| Compound | Space group | Case | Method | Remark | E_vac − E_CBM [eV] | experiment |
|---|---|---|---|---|---|---|
| ordered GaSe0.5S0.5 | - | isolated sheet | DFT-LDA | doubtful | 3.96 | - |
| α-ZnP2 | P43212 | (001) surface, 18.4 Å film | DFT (PBEsol) | - | 3.64 | - |
| InGaSb2 | P3m1 | (11-20) surface, 4.5 Å film | PBEsol+D3 | - | 3.78 | - |
| zincblende gallium nitride(110) slab | - | 9.5-Å-thick slab | r2SCAN meta-GGA | - | 3.97 | GaN (P63mc): electron affinity 4.1 eV |
| ordered GeS0.25Se0.75 | Pmc21 | isolated sheet, 2 monolayers | DFT-LDA | doubtful | 3.87 | - |
| MgZnO2 | I41/amd | (001) surface, 4.3 Å film | DFT (PBEsol) | - | 3.37 | - |
| silver selenide(100) slab | Cmcm | 4.5-Å-thick slab | LAK | - | 3.51 | - |
| α-germanium selenide | Pnma | isolated sheet, 2 monolayers | DFT-LDA | - | 3.86 | GeSe (Pnma): electron affinity 4.27 eV (ionisation energy less the band gap) |
| ordered W0.5Mo0.5S2 | C2/m | isolated sheet, 4 monolayers | DFT (PBE) | - | 4.24 | - |
| ordered GeI1.25Br0.75 | - | isolated sheet | HSE06 hybrid DFT | doubtful | 3.57 | - |
| skippenite (Bi2Se2Te) | R-3m | sheet, 1 layer | PBE0@PBE | - | 4.27 | - |
| CsTlClI(110) slab | P4mm | 17.1-Å-thick slab | r2SCAN meta-GGA | - | 1.93 | - |
| ordered Zr0.5Ti0.5NCl | P2/m | isolated sheet, 1 monolayer | PBE+D3(BJ) | - | 5.47 | - |
| ordered PbS0.5Te0.5(11-20) slab | P3m1 | 8.6-Å-thick slab | DFT (PBEsol) | - | 3.91 | - |
| Na3Li3Cl4I2(110) slab | P2/m | 10.4-Å-thick slab | DFT (PBE) | - | 2.28 | - |
| disilicon dinitride oxide | - | film with its surfaces parallel to the (110) planes, thickness ≈ 9 Å, Sb substituted for the outermost N | DFT-LDA | - | 4.43 | - |